First-principles data

Crystal  Space group  Case  Method  Result  measured
RhPt  R-3m  -  PBEsol  lattice constant a 2.727 Å; lattice constant c 13.28 Å  -
Nb₂Cd₃P₄  P-43m, no. 215  -  r²SCAN  lattice constant a 5.838 Å  -
ordered Sn₀.₀₆₂₅Si₀.₄₃₇₅Ge₀.₅  P1, no. 1  P(Ge) (site 8 of 8), 1 in 16  PBE  lattice constant a 4.031 Å; lattice constant b 6.912 Å; lattice constant c 13.80 Å; mean distance from the doped site to its 4 nearest neighbours 2.359 Å; change in volume per atom -0.815 %  -
TaNbMoP₃  R3, no. 146  -  PBEsol  lattice constant a 5.647 Å; lattice constant c 9.805 Å  -
BeTiCTe  R3m, no. 160  -  PBEsol  lattice constant a 3.320 Å; lattice constant c 18.82 Å  -
CdZn₅Te₆  P1, no. 1  -  r²SCAN  lattice constant a 4.370 Å; lattice constant b 7.584 Å; lattice constant c 11.58 Å  -
TaWMoN3  P3m1  C substituting for N (next to 3 Mo and 3 W), 1 in 12  PBEsol  lattice constant a 2.884 Å; lattice constant c 8.538 Å; mean distance from the doped site to its 6 nearest neighbours 2.168 Å; change in volume per atom 0.127 %  -
ordered Zr₀.₂₅Ti₀.₇₅Si₂  Amm2, no. 38  Sb(Si) (next to 4 Si and 4 Ti), 1 in 24  r²SCAN  lattice constant a 7.229 Å; lattice constant b 3.596 Å; lattice constant c 14.01 Å; mean distance from the doped site to its 8 nearest neighbours 2.716 Å; change in volume per atom 2.088 %  -
CaAgCoAs2  I-4m2  Ni substituting for Co, 1 in 6  PBE  lattice constant a 4.190 Å; lattice constant c 10.91 Å; mean distance from the doped site to its 4 nearest neighbours 2.560 Å; change in volume per atom 0.045 %  -
Cd2SSe  P-4m2  Br substituting for Se, 1 in 8  PBE  lattice constant a 4.300 Å; lattice constant c 6.106 Å; mean distance from the doped site to its 4 nearest neighbours 2.927 Å; change in volume per atom 2.034 %  -
LaNiZn  P-62m  -  PBE  lattice constant a 7.285 Å; lattice constant c 3.942 Å; density 7.231 g/cm³; mean distance to the nearest neighbour 2.771 Å; shortest distance between two atoms 2.581 Å  a = 7.285, c = 3.938 Å (single crystal, single-crystal diffraction)
InP  -  (110) film, about 8 Å thick  PBEsol  lattice constant a 4.150 Å; lattice constant b 5.870 Å; mean distance to the nearest neighbour 2.522 Å; height between the outermost atoms 6.741 Å  -
MnP-type FeP  Pnma  -  PBEsol  lattice constant a 5.099 Å; lattice constant b 3.005 Å; lattice constant c 5.709 Å  a = 5.197, b = 3.099, c = 5.794 Å (orthorhombic MnP-type, 300 K, Pnma setting, diffraction, on the paper's own axes)
AgCu₂Al₂  R3m, no. 160  Hg(Al) (next to 3 Ag, 6 Al and 3 Cu), 1 in 14  PBE  lattice constant a 2.841 Å; lattice constant c 31.99 Å; mean distance from the doped site to its 12 nearest neighbours 2.866 Å; change in volume per atom 1.404 %  -
trigonal selenium  -  -  r²SCAN+D3(BJ)  lattice constant a 4.325 Å; lattice constant c 5.022 Å  a = 4.36, c = 4.96 Å (γ)
C14 TiFe₂  -  vanadium substitutional on Ti, 25% V  LDA  lattice constant a 4.562 Å; lattice constant c 7.504 Å; mean distance from the doped site to its 16 nearest neighbours 2.699 Å; change in volume per atom -1.709 %  -
Li₂CdSiO₄  C2/m, no. 12  under -2.4% of biaxial strain in the (001) plane (on the ordered crystal's own axes)  PBEsol  lattice constant a 9.440 Å; lattice constant b 2.759 Å; lattice constant c 5.758 Å  -
CuCr₄AlTe₈  I-4m2, no. 119  Cl(Te) (next to 1 Al and 3 Cr), 1 in 16  PBE  lattice constant a 8.060 Å; lattice constant c 11.37 Å; mean distance from the doped site to its 4 nearest neighbours 2.944 Å; change in volume per atom 0.288 %  -
HfZrCN  R3m  Nb substituting for Zr, 1 in 7  PBE  lattice constant a 3.260 Å; lattice constant c 16.01 Å; mean distance from the doped site to its 6 nearest neighbours 2.301 Å; change in volume per atom -0.933 %  -
TiCuAl  P3m1, no. 156  Zn(Cu), 25% Zn  PBE  lattice constant a 2.783 Å; lattice constant c 6.823 Å; mean distance from the doped site to its 12 nearest neighbours 2.772 Å; change in volume per atom 1.703 %  -
ordered AlP₀.₈As₀.₂  R3m, no. 160  -  LDA  lattice constant a 3.877 Å; lattice constant c 47.48 Å; density 2.690 g/cm³; mean distance to the nearest neighbour 2.363 Å; shortest distance between two atoms 2.356 Å  -
Fe₃PtPd₄Ni₄  Pm, no. 6  Ag(Pd) (next to 4 Fe, 2 Ni, 4 Pd and 2 Pt), 12.5% Ag  PBE  lattice constant a 5.410 Å; lattice constant b 3.665 Å; lattice constant c 8.497 Å; mean distance from the doped site to its 12 nearest neighbours 2.732 Å; change in volume per atom 0.707 %  -
copper aluminum ditelluride  R-3m, no. 166  Cd(Cu), 1 in 7  PBEsol  lattice constant a 3.984 Å; lattice constant c 19.38 Å; mean distance from the doped site to its 6 nearest neighbours 2.911 Å; change in volume per atom 2.383 %  -
ordered Zr₀.₅Ti₀.₅PtSi  Pmn2₁, no. 31  -  PBE  lattice constant a 3.873 Å; lattice constant b 6.521 Å; lattice constant c 7.505 Å; density 10.26 g/cm³; mean distance to the nearest neighbour 2.533 Å; shortest distance between two atoms 2.438 Å  -